Simulation summary

When galena (PbS) (Fm-3m) (gap: HSE06, wavelength: 248, thickness: 500) is calculated with r2SCAN with independent particles and HSE06's gap, where absorption reaches 1 per μm, the optical absorption edge taken at α = 1 μm⁻¹ is 1.03 eV.
We ran r2SCAN's bands fitted to HSE06's (with spin-orbit coupling) on CdIn₂GeN₄ (I4̄2m, #121) and found that its electronic band gap used (HSE06 hybrid functional, spin-orbit effects included) is 1.30 eV.
We ran r²SCAN on Y₃SiS₂ (Immm, #71) and found that its shear modulus is 58 GPa and its Young's modulus E is 142 GPa.
When 1T-MoS₂ is calculated with vdW-DF3-opt2, the calculated electronic band gap is 0.0 eV.
When the (21-30) surface of CdS (P63mc) is calculated with r²SCAN, the surface energy per unit area is 0.5 J m⁻².
We ran HSE06, on the structure from r2SCAN+U, of the electrons alone, at long wavelengths on Rb₂VO₃ (Cmce, #64) and found that its optical index n is 1.703 and its birefringence is 0.050.
When Th₂Ta₃Si₄ (P2₁/c, #14) is calculated with r²SCAN, the calculated density is 10.90 g/cm^3, the energy relative to competing phases is 7 meV/atom, the crystal binding energy relative to isolated atoms is 6.73 eV/atom and the density of states at the Fermi level is 0.45 per eV per atom.
When Ag2GeSeS2 (Cc) is calculated with r²SCAN, the V/N is 23 A^3/atom.
When CuZn₃InS₅ (P1, #1) is calculated with r²SCAN, the calculated density is 4.39 g/cm^3, the energy relative to competing phases is 11 meV/atom and the crystal binding energy relative to isolated atoms is 3.38 eV/atom.
We ran r2SCAN with the coupling to phonons on MgAl₂ (Fd3̄m, #227) (spin-orbit: if heavy) and found that its γ (r2SCAN, with SOC correction if any) is 3.52 mJ/(mol K²).
We ran HSEsol on CaBi₂Te₄ (R3̄m, #166) and found that its magnetic moment is 0.0 μB per atom.
When Mg2SnGeP4 (I-4) (temperature: 300, mass of: Mg, mass: 300.0) is calculated with Boltzmann equation in r2SCAN, with Mg's mass set to 300, the average lattice thermal conductivity at 300 K (BTE, r2SCAN) with the atomic mass of one element changed is 11.36 W/(m·K), the r2SCAN Boltzmann-transport lattice thermal conductivity κ_l along the best-conducting direction at 300 K after mass substitution on one element is 11.65 W/(m·K), the κ_lat along the lowest-conductivity axis (T = 300 K, BTE, r²SCAN, mass of one atomic species changed) is 10.77 W/(m·K), the r2SCAN-BTE phonon thermal conductivity anisotropy factor (highest/lowest direction) at 300 K after changing the atomic mass of one element is 1.08, the κ_lat (avg., isotopically pure, 300 K, r2SCAN-BTE, mass of one element modified) is 13.03 W/(m·K) and the average phonon linewidth-to-frequency ratio at 300 K from the r2SCAN Boltzmann transport equation with the mass of one element modified is 0.47 %.
When BaHgO2 (R-3m) is calculated with r²SCAN, the ion-clamped dielectric constant (r²SCAN) is 3.43.
We ran Boltzmann equation in the hybrid HSE06 on PbNiF₆ (R3̄, #148) (temperature: 300) (remark: without scattering by spins) and found that its average lattice thermal conductivity at 300 K from the Boltzmann transport equation (HSE06) is 4.23 W/(m·K), its lattice thermal conductivity along the least conductive direction at 300 K (BTE, HSE06) is 3.69 W/(m·K) and its max/min LTC anisotropy at 300 K (DFT-HSE06 + BTE) is 1.44.
We ran r2SCAN+D4 on mitrofanovite Pt₃Te₄ and found that its bulk modulus B_0 is 62 GPa.
When Sc2CI2 (R-3m) is calculated with r2SCAN+D4, the shear modulus is 22 GPa and the Young's modulus E is 57 GPa.
When WSb14O24 (P1) is calculated with r2SCANh, the V/N is 18 A^3/atom.
When LiInSn₂Se₆ (Cc, #9) is calculated with HSEsol, the total (electronic + ionic) dielectric constant is 9.
We ran r2SCAN+rVV10 on CaZrV₂O₈ (I4̄m2, #119) and found that its magnetic moment is 0.0 μB per atom.
We ran r2SCAN, quasi-harmonic to first order on Zr₅Al₃ (I4/mcm, #140) and found that its mean linear thermal expansion coefficient at 300 K from r2SCAN is 7.7 ×10⁻⁶ K⁻¹, its linear thermal expansivity α averaged from 300 K to 1000 K using the r2SCAN meta-GGA is 8.1 ×10⁻⁶ K⁻¹, its thermodynamic Gruneisen parameter γ_th at T = 300 K from the r2SCAN meta-GGA is 1.28 and its constant-volume thermal pressure coefficient at 300 K from the r2SCAN functional is 2.42 MPa/K.
When HfZr₂Si₂(3 1 0) (P4/mbm, #127) is calculated with r²SCAN, the WF is 3.8 eV.
We ran r2SCAN+rVV10 on Hf₄C₃Sb (P6₃/mmc, #194) and found that its shear modulus is 117 GPa and its Young's modulus E is 293 GPa.
When W₃Ni₂N(3 1 0) (P4₁32, #213) (no spin) is calculated with r²SCAN, the WF is 4.5 eV.
When Mn₂Ga₅ (P4/mbm, #127) is calculated with r2SCAN+DMFT at 600 K with a fixed double counting, paramagnetic, from the conductivity under 0.5 eV, the DMFT plasma frequency from the optical conductivity below 0.5 eV is 3.78 eV.
We ran r2SCAN+rVV10 on Bi4MgTe7 (P-3m1) and found that its κ_L along the highest-κ direction at 300 K (r2SCAN, BTE) is 1.81 W/(m·K).
We ran r2SCAN+U on Cu₃Mo₂O₉ (Pnma, #62) and found that its calculated E_P at the smallest direct gap is 0.03 eV, its calculated absorption onset relative to the band gap is 0.10 eV, its birefringence Δn at 589 nm is 0.121 and its refractive index n (λ = 589 nm) is 2.39.
We ran Boltzmann equation in the hybrid HSE06, with Ba's mass set to 87.6 on BaSr2Y2Cu2PtO10 (Cm) (temperature: 300, mass of: Ba, mass: 87.6) and found that its phonon ⟨Γ/ω⟩ at 300 K (HSE06, BTE, modified mass for one element) is 4.05 %, its κ_C/(κ_P + κ_C) at T = 300 K (phonon BTE, HSE06, mass substitution on one element) is 25.06 %, its HSE06-BTE ratio of four-phonon to total scattering for heat-conducting modes at T = 300 K, with the mass of one atomic species altered is 13.2 % and its κ_L-weighted median phonon MFP at 300 K (HSE06 BTE, one element's atomic mass modified) is 10.0 nm.
We ran HSE06 on Zn₃TeS₂ (Cc, #9) and found that its V/N is 23 A^3/atom.
We ran r2SCAN+rVV10 on Sb₂TeI (R3̄m, #166) and found that its bulk modulus B_0 is 25 GPa.
We ran HSE06 on thortveitite-type Lu₂Si₂O₇ (temperature: 300) and found that its lattice thermal conductivity along the c axis at 300 K (BTE, HSE06) is 10.41 W/(m·K). In the lab, Lu2Si2O7 (C2/m) shows a thermal conductivity of 4.4 W/(m K) (295 K).
When KMgSb (P4/nmm, #129) is calculated with HSE06, the calculated electronic band gap is 1.9 eV.
We ran HSE06 on MgVO3 (Cmcm) (remark: without scattering by spins) and found that its HSE06 lattice thermal conductivity in the a direction at 300 K from the phonon BTE is 16.09 W/(m·K), its HSE06-BTE κ_l ∥ b at 300 K is 12.79 W/(m·K), its lattice thermal conductivity along the c axis at 300 K (BTE, HSE06) is 16.76 W/(m·K), its HSE06-BTE average κ_lat at 300 K with no isotope scattering is 15.31 W/(m·K) and its maximum directional lattice thermal conductivity κ_lat at T = 300 K (BTE with HSE06 force constants) is 16.76 W/(m·K).